Simulation summary

Crystal	Space group	Case	Method	Remark	Result	experiment
Sc$_{2}$AlN$_{3}$	Cmc2$_{1}$	-	r²SCAN	-	enthalpy of formation -1.9 eV atom⁻¹	-
BaMgO$_{2}$	P3$_{1}$21	-	r²SCAN	-	rigidity modulus 43 GPa; elastic modulus (E) 110 GPa	-
TiCr$_{2}$In	Pmma	-	r²SCAN	-	enthalpy of formation 0.0 eV atom⁻¹	-
ZnNiZrO5	P-1	-	r2SCAN+U	-	ρ 5.94 g/cc; E$_{hull}$ (compound itself excluded from the hull) 111 meV per atom	-
Li$_{2}$CrTi$_{3}$N$_{6}$	Pm	-	r²SCAN	-	bulk modulus 141 GPa	-
SrSn$_{2}$	P$\bar{3}$m1	start: HSE06	G0W0@HSE06 with spin-orbit coupling	-	energy margin of the topological classification (G0W0) 0.80 eV; signed inversion gap at the G0W0 level (negative when bands are inverted) -1.05 eV; persistent inversion energy in the single-shot GW approximation -0.80 eV	-
Na$_{5}$Co$_{4}$O$_{9}$	C2/m	-	r2SCAN+U	-	enthalpy of formation -1.5 eV atom⁻¹	-
KBa2RuNb2O9	P63/mmc	(10-11) surface	r²SCAN	perhaps lowered by a distortion	specific surface energy 1.3 J/m²	-
tetragonal SiS2	I-42d	no spin	r2SCAN+rVV10	-	enthalpy of formation -0.7 eV atom⁻¹	SiS2 (Ibam): formation enthalpy = -250.6 kJ/mol (298 K)
Ba2Fe3IrAs4	C222	-	r²SCAN	-	cell volume per atom 21 Å³/atom	-
LiCaB$_{3}$As	I4/mmm	-	HSE06	-	calculated bandgap 0.0 eV	-
Cu$_{2}$GeTeSe$_{2}$(010) surface	Imm2	-	r²SCAN	-	work function Φ 4.5 eV	-
Zr$_{4}$Mo$_{3}$Mn$_{5}$	P$\bar{6}$m2	double counting: fixed, kelvin: 600	PBEsol+DMFT at 600 K with a fixed double counting	-	magnetic-ion share of the DMFT DOS at the gap edge where that share is smaller (0 if gapless or if a wide band sets the gap) 0.00 %	-
ZrCrSi	P$\bar{6}$2m	-	r²SCAN	-	cell volume per atom 16 Å³/atom	-
Co$_{3}$NiAlSi$_{3}$(21$\bar{3}$1) surface	R3	no spin	r²SCAN	-	specific surface energy 2.3 J/m²	-
In2GaVO6	P-6m2	-	r²SCAN	the magnetic order is undecided	magnetic moment per atom 0.2 μB/atom	-
hexagonal Al3BiTe6	P6_3/mcm	-	r2SCAN+rVV10	-	cell volume per atom 31 Å³/atom	-
TiSi2N4	C2/m	-	r²SCAN	-	magnetic moment per atom 0.0 μB/atom	-
Sr4Tc5O15	P4/m	(100) surface	r²SCAN	-	work function Φ 4.5 eV	-
Zn$_{2}$Ni$_{2}$O$_{5}$	Cm	-	r2SCAN+U	-	enthalpy of formation -1.3 eV atom⁻¹	-
RbKBa5MgFe4W2O19	P63mc	-	r²SCAN	-	cell volume per atom 15 Å³/atom	-
Ga$_{2}$AlSbTe$_{6}$	P1	-	r2SCAN+rVV10	-	enthalpy of formation -0.3 eV atom⁻¹	-
cubic Laves phase ScCo$_{2}$	-	no spin	r²SCAN	-	enthalpy of formation -0.1 eV atom⁻¹	ScCo2 (Fd-3m): formation enthalpy = -97.5 kJ/mol (give or take 0.022, by direct synthesis calorimetry)
Ti$_{6}$Mn$_{23}$	Fm$\bar{3}$m	-	r²SCAN	-	rigidity modulus 70 GPa; elastic modulus (E) 161 GPa	-